Compound & Space group & System & Theory & Remark & Result & experiment \\
\hline
Ca3MgTe4 & Pm-3m & - & DFT-r2SCAN & - & cell volume per atom 31.2 Å³ per atom & - \\
TiZrClF$_{5}$ & I4mm, #107 & - & DFT-PBEsol & not the ground state & net spin moment 0.25 μB/atom & - \\
PdSeO$_{3}$ & P2$_{1}$/m, #11 & biaxial ε$_{∥}$ = -2.4%, (001) plane & r²SCAN0 & - & theoretical band gap E$_{g}$ 3.67 eV & PdSeO3 (P21/m): optical gap 2.71 eV (nanostructure, 2 layers, UV-vis absorption) \\
Heusler AlCo$_{2}$Ti & - & - & DFT-PBEsol & - & DOS near E$_{F}$ (about ±0.2 eV) 0.512 states/eV per atom; average electron speed at the Fermi level 2.972 10⁵ m/s; degree of spin polarisation around E$_{F}$ 52.44 %; largest local magnetic moment (spin contribution) 0.554 μB & ordered moment 0.35 μB (for Co) \\
alpha-SnS & Pnma, #62 & under uniaxial strain of -2.25% in the [010] direction, other dimensions fixed & DFT-PBEsol & without LO-TO splitting & ω$_{max}$(Γ) 273 cm⁻¹ & - \\
AuCoSr$_{2}$P$_{2}$ & P$\bar{6}$m2, #187 & - & DFT-PBEsol & - & DOS near E$_{F}$ (about ±0.2 eV) 0.557 states/eV per atom & - \\
RbBrF$_{2}$ & R$\bar{3}$m, #166 & biaxial ε$_{∥}$ = -2.25%, (0001) plane & SevenNet-l3i5 (machine-learned potential) & - & elastic strain energy 1.215 meV atom⁻¹; mean biaxial stress (tension positive) -0.185 GPa & - \\
ScZrRhCu & F-43m & - & DFT-HSE06 & - & theoretical band gap E$_{g}$ 0.00 eV & - \\
Ru$_{5}$TaSi$_{4}$ & P4/mmm, #123 & under 8 GPa & PET-MAD-S 1.6 (machine-learned potential) & - & lowest optical phonon frequency at Γ (imaginary shown as negative) 62.59 cm⁻¹ & - \\
SbAuNiSn & P3m1, #156 & - & MACE-MPA-0 (machine-learned potential) & - & elastic stiffness constant C$_{44}$ 34.65 GPa; Poisson's ratio (Voigt–Reuss–Hill average) 0.341; speed of sound (longitudinal, polycrystalline) 3.605 km s⁻¹; transverse elastic wave velocity in the polycrystal 1.771 km s⁻¹; elastic-constant Debye temperature T$_{D}$ 215.7 K & - \\
LaRh2Si2N & I4/mmm & +3% biaxial strain in the (100) plane & PET-OMAD-S (machine-learned potential) & without LO-TO splitting & ω$_{max}$(Γ) 877 cm⁻¹ & - \\
Sn2Ge7Si & Imm2 & - & BLYP & - & enthalpy of formation 0.05 eV atom⁻¹ & - \\
AlInSb$_{2}$ & P$\bar{4}$m2, #115 & (001)-plane biaxial strain: +2%, cell clamped out of plane & PBEsol+D3 & - & theoretical band gap E$_{g}$ 0.20 eV & - \\
AlNiAgMg & F$\bar{4}$3m, #216 & - & DFT-HSE06 & - & incompressibility 104 GPa & - \\
Rh$_{2}$ScSi$_{2}$ & I4/mmm, #139 & constrained to the ScCu$_{2}$Si$_{2}$ lattice & DFT-r2SCAN & - & mean NN distance 2.447 Å; mean bond length between the Rh site and its 4 nearest neighbours 2.326 Å & - \\
Al$_{3}$GaNb$_{2}$ & R$\bar{3}$m, #166 & under 9 GPa & DFT (LDA) & - & cell volume per atom 14.3 Å³ per atom & - \\
SnHgCu$_{2}$S$_{2}$Se$_{2}$ & C2, #5 & - & DFT-HSE06 & - & theoretical band gap E$_{g}$ 0.61 eV & - \\
Mo$_{3}$TiSi$_{2}$C$_{6}$ & P3m1, #156 & +1.5% axial strain in the [0001] direction & DFT (LDA) & - & DOS near E$_{F}$ (about ±0.4 eV) 0.442 states/eV per atom & - \\
Pt$_{3}$Ti$_{2}$ZrSi$_{3}$ & P3m1, #156 & biaxial ε$_{∥}$ = -2%, (0001) plane & SCAN+rVV10 & - & theoretical band gap E$_{g}$ 1.23 eV & - \\
InSb$_{3}$N$_{2}$As$_{2}$ & P3m1, #156 & - & DFT-HSE06 & - & enthalpy of formation 0.45 eV atom⁻¹ & - \\
Bi$_{2}$SrO$_{6}$ & P$\bar{3}$1m, #162 & (10$\bar{1}$0)-plane biaxial strain: +4.5%, cell clamped out of plane & DD-RSH-CAM+SOC & - & theoretical band gap E$_{g}$ 3.77 eV & unstrained Bi2SrO6 (P-31m): optical gap 1.93 eV (diffuse reflectance) \\
BaSn2S3 & I4/mmm & - & GLLB-SC & - & effective mass of electrons 0.19 mₑ & - \\
Ba4MgZn & P4/mmm & - & DFT-r2SCAN & - & crystallographic density D$_{x}$ 3.761 g/cm^3; mean NN distance 3.635 Å; length of lattice vector a 4.248 Å; c 15.63 Å; mean bond length between the Zn site and its 8 nearest neighbours 3.547 Å & - \\
Co$_{3}$Mo & I4/mmm, #139 & - & DFT-r2SCAN & - & DOS near E$_{F}$ (about ±0.4 eV) 0.827 states/eV per atom; degree of spin polarisation around E$_{F}$ -26.83 %; largest local magnetic moment (spin contribution) 1.505 μB & - \\
Nb$_{2}$LuLaO$_{8}$ & Cm, #8 & (001)-plane biaxial strain: +2%, cell clamped out of plane & HISS & - & theoretical band gap E$_{g}$ 4.96 eV & - \\
Hg$_{3}$Cd$_{2}$Te$_{5}$ & R3m, #160 & biaxial ε$_{∥}$ = -1%, (0001) plane & DFT-r2SCAN & - & length of lattice vector a 4.601 Å; c 57.25 Å; crystallographic density D$_{x}$ 6.953 g/cm^3; mean NN distance 2.830 Å; minimum first-shell distance around Te 2.826 Å; largest Te–ligand distance in the first coordination shell 2.846 Å & - \\
Ni$_{2}$ScB$_{2}$ & C2/c, #15 & - & DFT-r2SCAN & - & electron-phonon coupling parameter 0.856; mean free path of electrons at 300 K 1.915 nm & - \\
In$_{2}$ScN$_{3}$ & P3m1, #156 & biaxial ε$_{∥}$ = +2%, (0001) plane & DFT-HSE06 & - & theoretical E$_{g}$ (direct) 1.560 eV & - \\
SnInAg$_{10}$ & C2/m, #12 & biaxial ε$_{∥}$ = +1.5%, (001) plane & DFT-r2SCAN & without LO-TO splitting & ω$_{max}$(Γ) 158 cm⁻¹ & - \\
AgNiCaSi$_{2}$ & I$\bar{4}$m2, #119 & - & MS-B86bl & - & theoretical band gap E$_{g}$ 0.00 eV & - \\
Ti2RhPtPb2 & P-6m2 & - & DFT-r2SCAN & - & enthalpy of formation -0.32 eV atom⁻¹ & - \\
WRuCu2 & Amm2 & - & DFT-r2SCAN & - & cell volume per atom 13.2 Å³ per atom & - \\